Computed values

TiZrSr2O6 [P4mm, #99] was studied in PBEsol, where its volume equals 13 Å³ per atom.

Sm [P63/mmc] was studied in CHGNet 0.3.0 (machine-learned potential), where its volume equals 34 Å³ per atom. Measurements on it find a volume of 33.79 Å³/atom (diffraction).

A15 AuZr3 [Pm-3n, #223] was studied in LDA, where its volume equals 20 Å³ per atom. In experiments on it, the volume is 20.64 Å³/atom (diffraction).

Within CHGNet 0.3.0 (machine-learned potential), NbTaO5 [Pm, #6] (remark: doubtful) is found to have a volume of 14 Å³ per atom.

Ni2MgO3 [P-3m1, #164] was studied in PET-OMat-S (machine-learned potential), where its volume equals 9 Å³ per atom.

Within LDA, ReWS3Se [P3m1, #156] is found to have a volume of 17 Å³ per atom.

Within MACE-MPA-0 (machine-learned potential), TiHfO4 [R-3m, #166] is found to have a volume of 10 Å³ per atom.

Within PBEsol, Mn2P [P-62m] (no spin) is found to have a volume of 11 Å³ per atom. As measured, Mn2P (P-62m) has a volume of 12.26 Å³/atom (diffraction).